PBEsol gives NiTa3S6 (P6322) a resistivity at 300 K of 120 μΩ cm. Experiment gives it a resistivity of 240 μΩ cm (298 K, layered crystal).
r2SCAN predicts that CuAl (No. 62) has a resistivity at 300 K of 6 μΩ cm. Measurements on CuAl (C2/m) find a resistivity of 8.7 μΩ cm (295 K).
r2SCAN gives pyrite-type PtBi2 (Pa-3) a resistivity at 300 K of 23 μΩ cm. In the lab, it shows a resistivity of 40 μΩ cm (single crystal, 300 K, dc transport in the).
PBEsol with spin–orbit coupling gives ThPt (Cmcm) a resistivity at 300 K of 18 μΩ cm.